DFT (r2SCAN) gives a neutral In vacancy (site 1 of 4) in In3P2As (space group Pmm2) (24-atom cell) (remark: doubtful: the moment doesn't fit the electron count, so bands are partly filled on this k-mesh) a net spin moment of the cell of 0.889 μB and a largest spin moment on one atom of 0.151 μB.
DFT (PBEsol) gives the (100) facet of CeFeSi (cerium iron silicide) (space group P4/nmm, No. 129) (4.0-Å-thick slab) a surface energy of 1.49 J/m2.
RPBE+D3 predicts that GaAl2PAs2 (100) (space group Imm2, No. 44) (8.0-Å-thick slab) (remark: doubtful: it includes the strain energy of another functional's geometry) has a surface energy of 0.87 J/m2.
PBE+SOC predicts that matlockite PbFCl (100) (4.1-Å-thick slab) has a calculated smallest direct gap of 3.484 eV. In experiments on bulk PbFCl (P4/nmm), the optical gap is 4.59 eV (single crystal, transmission edge).
PET-OMat-S (machine-learned potential) predicts that the (110) surface of Ru2FePb (space group Fm-3m) (6.6 Å film) has a surface energy of 1.39 J/m2.
r²SCAN+D3(BJ) gives a neutral Sb-site vacancy (V_{Sb}) (site 3 of 5) in BiSb5S4Te5 (space group P1, No. 1) (30-atom supercell, referenced to the pure elements) a formation energy of 1.94 eV.
BLYP gives a neutral Ba-site vacancy (V_{Ba}) (site 1 of 2) in Ba3Hf2TiO9 (barium hafnium titanium oxide) (space group P-3m1, No. 164) (30-site supercell) (remark: doubtful) a net spin moment of the cell of 1.938 μB.
DFT (PBE) gives Si6Ge5C (space group P1) (remark: doubtful: the gap is so narrow that the bands may be crossed or inverted) a calculated band gap of 0.11 eV.
r²SCAN+D3(BJ) predicts that Sb substituting for Se in Mo2S3Se (space group P-3m1) (1 in 6) has a substitution energy of 2.15 eV.
DFT (PBE) predicts that a neutral Ge vacancy in SnGeO4 (space group Cmmm) (24-atom cell) has a net spin moment of the cell of 4 μB and a largest spin moment on one atom of 0.343 μB.
PBE0@PBE predicts that α-quartz silica (space group P3_121, No. 152) has a calculated widest gap near the Fermi level of 8.477 eV and a calculated gap between filled and empty levels of 8.477 eV. When it is measured, the band gap is 9.0 eV (quartz, approximate).
PET-OMat-S (machine-learned potential) predicts that Co2Cu2Al intermetallic (space group Imm2, No. 44) (remark: without LO-TO splitting) has a highest zone-center phonon of 316 cm-1.
HSE06@PBE predicts that the (10-10) facet of NaLi2H3 (sodium lithium hydride) (space group P-3m1, No. 164) (13.1-Å-thick slab) has an ionization potential of 4.83 eV.
r²SCAN+rVV10 predicts that a two-dimensional crystal of α-tin selenide (layer count 3) has a cleavage energy of 0.50 J/m2.
PBEsol+U gives TaVNb2O10 (tantalum vanadium niobium oxide) (space group P1, No. 1) (remark: doubtful: it includes the strain energy of another functional's geometry) an energy of mixing from TaNbO5 and VNbO5 in the Cm structure of 15.03 meV/atom.
hybrid DFT (HSE06) gives a slab model of the (100) surface of Ga5As2Sb3 (film thickness ~8 Å, {110}-oriented with respect to the parent cubic axes, N in place of the outermost As) an ionization potential of 5.11 eV.